CrCo6Ga5 [Cmmm, No. 65] | r2SCAN | heat of formation -0.14 eV/atom
Y3VO6 [Cmc21, No. 36] | the RPA on the spins' coupling (on r²SCAN+U's orbitals) (remark: too small to rank the orders) | RPA energy gain of ferromagnetic over antiparallel alignment 0.0 meV per magnetic atom
MnPt4(010) [Cmmm, No. 65] | r2SCAN | surface energy γ 1.86 J/m^2
Co2Si-type distrontium germanide | HSE06 | magnetic moment per atom 0.00 Bohr magnetons per atom
Ba2AuIn3 [Cm, No. 8] | r2SCAN (remark: the magnetic order is undecided) | magnetic moment per atom 0.05 Bohr magnetons per atom
Cu3TiSe4 [P-43m] | r2SCAN | incompressibility 32 GPa
RbErS2 [R-3m, No. 166] | DD-RSH-CAM (remark: 4f levels left out) | computed VBM–CBM gap 3.98 eV
CuGaSeS [I212121, No. 24] | r²SCAN's bands and phonons, by Fröhlich's formula | Fröhlich parameter max(α_e, α_h) with r²SCAN phonons 0.4
PuBr2Cl2 [Cmmm] | r²SCAN+D4 | heat of formation -1.81 eV/atom
GdCoRuGe2 [I-4m2, No. 119] | r²SCAN+DMFT at 600 K with a fixed double counting, paramagnetic | DMFT-calculated electronic gap of the paramagnet 0.0 eV | DMFT mass enhancement 1.10 | γ_DMFT per f.u. 5.6 mJ/(mol K²) | largest instantaneous local magnetic moment along one axis from DMFT 1.45 Bohr magnetons | largest long-lived local moment along one axis in paramagnetic DMFT 0.10 Bohr magnetons
Cu2SiS3 [P21/c, No. 14] | r2SCAN | magnetic moment per atom 0.00 Bohr magnetons per atom
CuMg2InSe4 [I-42m, No. 121], pH: 7 | a Pourbaix diagram (r²SCAN+rVV10, with tabulated energies of ions and oxides) | aqueous decomposition free energy ΔG_pbx at 1.23 V and pH 7 3.08 eV/atom | fraction of non-O, non-H atoms dissolved or released as gas at pH 7 and 1.23 V 75 % | volume of oxygen-bearing solid decomposition products relative to the original volume at 1.23 V and pH 7 0.4
Hf2Fe3Si(10-11) [P63/mmc, No. 194] | r²SCAN+rVV10 | surface energy γ 2.93 J/m^2
Cd7ZnTe8 [F-43m, No. 216] | G0W0 with spin-orbit coupling | computed VBM–CBM gap 1.54 eV
Ag2I3Cl [P-1, No. 2] | HSE06 | computed direct gap E_g^dir 1.94 eV
CaSiAs2 [I-42d] | r2SCAN | average volume per atom 24.1 Å^3/atom
BaAg2GeS4 [I-42m, No. 121] | HSE06+D3 | average volume per atom 22.5 Å^3/atom [experiment: volume 23.36 Å³/atom (diffraction)]
Cd2Ge2As3P [C2, No. 5] | an optimally tuned hybrid with spin-orbit coupling | computed VBM–CBM gap 0.72 eV
Al4SnO7 [Pmn21, No. 31] | r2SCAN | incompressibility 53 GPa
CaNi3 [R-3m, No. 166] | r2SCAN | theoretical density 6.33 g/cm³ | decomposition energy ΔE_d (compound minus competing phases) -4 meV/atom | energy of cohesion 4.13 eV/atom | density of states at the Fermi energy 0.69 per eV per atom
Tutton salt K2Cu(SeO4)2·6H2O | r²SCAN+U+rVV10 | heat of formation -1.17 eV/atom
ZrIrBi [F-43m, No. 216] | r2SCAN | E(PbFCl-type) − E(this structure) 246 meV/atom
MgZn3O4(31-3) [Cm, No. 8] | r2SCAN | surface energy γ 1.26 J/m^2
MgCrAs [Amm2, No. 38] | r2SCAN | G 45 GPa | Young's modulus (Y) 112 GPa
Ti4AlGe6Si [I-4m2, No. 119] | r2SCAN | incompressibility 122 GPa
TaNiB2 [Pnma] | r2SCAN | incompressibility 302 GPa
α-lithium gallate [R-3m, No. 166] | evGW0 | computed VBM–CBM gap 7.16 eV [experiment: LiGaO2 (Pna21): band gap 5.6 eV (powder, optical band gap)]
CuNbO3 [C2/m] | r2SCAN | mean Li half-cell voltage on discharge to 0.05 V 1.08 V | Li storage capacity down to 0.05 V 852 mAh/g | volume expansion on discharge to 0.05 V vs. Li metal 59 %
La2NiGa(013) [Amm2, No. 38], no spin | r²SCAN+rVV10 | surface energy γ 1.05 J/m^2
La2IrGe3 [P6/mmm, No. 191] | r2SCAN | G 54 GPa | Young's modulus (Y) 135 GPa
barium bromate(010) [Fdd2, No. 43] | r2SCAN | ionisation energy 7.59 eV
La6TaO12(21-34) [R-3, No. 148] | r2SCAN | surface energy γ 0.80 J/m^2